tetragonal zirconium oxide, (100) biaxial strain, ε = -3%
functional: DFT (PBE)
remark: without LO-TO splitting
highest zone-center phonon: 659 cm-1
observed: unstrained ZrO2 (tetragonal, P42/nmc): highest zone-centre phonon = 648 cm⁻¹ (powder, Raman spectroscopy)

ordered Ta0.125Nb0.875N (space group Pmm2), uniaxially strained by +4.5% along [010]
functional: r2SCAN meta-GGA
lattice constant a: 2.944 Å
lattice constant b: 5.843 Å
lattice constant c: 10.20 Å
density: 8.929 g/cm³
mean distance to the nearest neighbour: 2.236 Å
shortest distance from Ta to its first shell of neighbours: 2.224 Å

LaB2C2 (space group P4/mbm), uniaxially strained by +1.5% along [110], zero transverse strain
functional: DFT (PBEsol)
density of states within about 0.2 eV of the Fermi level: 0.198 states/eV per atom
energy relative to the unstrained cell: 3.508 meV/atom
uniaxial stress, positive in tension: 6.888 GPa

Cd4SSeTe2 (space group C2/m)
functional: DFT (PBE)
density: 6.721 g/cm³
mean distance to the nearest neighbour: 2.856 Å
lattice constant a: 13.93 Å
lattice constant b: 4.115 Å
lattice constant c: 7.144 Å
β of the conventional cell: 99.94 °

MnFeNi2 (space group Pmmm), -3.6% biaxial strain in the (001) plane
functional: DFT (PBE)
magnetic moment: 0.0 μB/atom

BaTaO3 (space group Pm-3m), on the lattice of BaPaO3
functional: DFT (PBEsol)
bulk modulus: 43 GPa

nickel monoxide (NiO) (space group P4_2/mmc), uniaxially strained by -1% along [100]
functional: DFT (PBEsol)
energy relative to the unstrained cell: 0.770 meV/atom
uniaxial stress, positive in tension: -2.342 GPa

AlB7P8 (space group Pmm2)
functional: HSE06@PBE
calculated band gap: 1.0 eV